Calculated properties

LDA predicts that NaBeN (space group P63/mmc) has a volume per atom of 9.6 A^3/atom. r2SCAN+D3(BJ) gives YSeI (space group Pmmn) (biaxially strained by -1% in the (001) plane) a volume per atom of 35.2 A^3/atom. LDA predicts that Ba4N2HBr (space group R-3m) has a volume per atom of 24.7 A^3/atom. PBEsol predicts that ScGe2 (space group Cmcm) (-1% biaxial strain in the (001) plane) has a volume per atom of 17.5 A^3/atom. HSE06 gives Cd3S2Se (space group Cmc21) a volume per atom of 26.6 A^3/atom. rVV10 gives ZrPtSSe3 (space group Pm) a volume per atom of 23.1 A^3/atom. Experimentally, CuS (P63/mmc) has a volume of 17.04 Å³/atom (diffraction). HISS gives cupric sulfide (CuS) (space group Fm-3m) a volume per atom of 14.3 A^3/atom. PBEsol gives CaHg2Sb2 (space group P-3m1) a volume per atom of 28.3 A^3/atom. Experiment gives TiC (Fm-3m) a volume of 10.13 Å³/atom (diffraction). PBEsol predicts that TiC (space group I4/mmm) has a volume per atom of 9.9 A^3/atom. CHGNet 0.3.0+D3(BJ) (machine-learned potential) predicts that Rb2BiSbO4 (space group C2) (uniaxial strain ε = -3% along [100]) has a volume per atom of 20.3 A^3/atom. r2SCAN+rVV10 predicts that zirconium(IV) selenide (ZrSe2) (space group R-3m) has a volume per atom of 26.4 A^3/atom. MS0 gives LiCuAl2Se4 (space group I-4) a volume per atom of 22.2 A^3/atom. rVV10 gives K2ThI5Br (space group Cm) a volume per atom of 45.7 A^3/atom. r²SCAN gives Sn4MgS5 (space group R-3m) a volume per atom of 23.3 A^3/atom. PBEsol predicts that Li2HgSnSeTe3 (space group Cm) (uniaxial strain ε = +0.8% along [010]) has a volume per atom of 30.2 A^3/atom. PBEsol gives GeTi3C3Sn (space group Amm2) a volume per atom of 15.8 A^3/atom.